With PET-OMat-S (machine-learned potential), we obtain for beta-PbLi a mean atomic volume of 23 Å3/atom. In the lab, it shows a volume of 21.84 Å³/atom (diffraction).
Calculations on Mg2Ir5NiB2 (space group P4/mbm) with DFT-PBEsol yield a mean atomic volume of 12 Å3/atom.
Calculations on GaTlSeTe (space group P6₃mc) with PBE+D3(BJ) yield a mean atomic volume of 30 Å3/atom.
With DFT-r2SCAN, we obtain for IrGe (space group Pnma) a mean atomic volume of 16 Å3/atom. In the lab, it shows a volume of 15.37 Å³/atom (diffraction).
Calculations on rock-salt PbSe with DFT (LDA) yield a mean atomic volume of 27 Å3/atom. Experiment gives PbSe (Fm-3m) a volume of 28.45 Å³/atom (120 K, diffraction).
Calculations on GeSiO₄ (space group Cmmm) with DFT-PBE yield a mean atomic volume of 9 Å3/atom.
With PET-OMAD-S+D3(BJ) (machine-learned potential), we obtain for CdS (space group P63/mmc) a mean atomic volume of 19 Å3/atom. Experimentally, CdS (F-43m) has a volume of 24.81 Å³/atom (diffraction).
With PBE+D3, we obtain for InGaSSe (space group R3m) a mean atomic volume of 26 Å3/atom.
With DFT-r2SCAN, we obtain for SiGe (space group Cmc2₁) a mean atomic volume of 21 Å3/atom.
Calculations on Pb₃Ba (space group Pm3̄m) with PET-OMAD-S (machine-learned potential) yield a mean atomic volume of 32 Å3/atom.
With DFT-PBEsol, we obtain for W3Mo3B2P2 (space group Amm2) a mean atomic volume of 13 Å3/atom.
Calculations on Sn₂CdMgSi₄O₁₂ (space group C2) with DFT-PBEsol yield a mean atomic volume of 12 Å3/atom.
With DFT-PBE, we obtain for 2H-CuGaO2 (space group P63/mmc) a mean atomic volume of 11 Å3/atom. As measured, CuGaO2 (R-3m) has a volume of 11.32 Å³/atom (diffraction).
With SevenNet-0 (machine-learned potential), we obtain for HfTa2Si6 (space group C222) a mean atomic volume of 15 Å3/atom.
Calculations on gamma-CuI (space group F4̄3m) with DFT-PBEsol yield a mean atomic volume of 26 Å3/atom. Measurements on it find a volume of 27.74 Å³/atom (diffraction).
With DFT (LDA), we obtain for GaIn₂AlAsP₃ (space group Cm) a mean atomic volume of 23 Å3/atom.
Calculations on NiCoAsP (space group Pmm2) with PET-OMat-S (machine-learned potential) yield a mean atomic volume of 13 Å3/atom.
Calculations on K3NaTe2 (space group P-4m2) with DFT (LDA) yield a mean atomic volume of 39 Å3/atom.
With PET-OMat-S (machine-learned potential), we obtain for Al₃P₂As (space group I4̄m2) a mean atomic volume of 22 Å3/atom.
Calculations on α-Ca with PW91 yield a mean atomic volume of 42 Å3/atom. When it is measured, the volume is 43.93 Å³/atom (298 K, diffraction).
With revPBE, we obtain for SnCu₂Ag (space group P2₁/m) a mean atomic volume of 17 Å3/atom.
Calculations on NbP (space group I4₁md) with DFT-r2SCAN yield a mean atomic volume of 16 Å3/atom.
Calculations on SnPbCs₂I₆ (space group P4/mmm) with DFT-PBE yield a mean atomic volume of 51 Å3/atom.
Calculations on thortveitite (Sc₂Si₂O₇) (space group C2/m) with DFT-PBE yield a mean atomic volume of 12 Å3/atom. As measured, it has a volume of 11.47 Å³/atom (diffraction).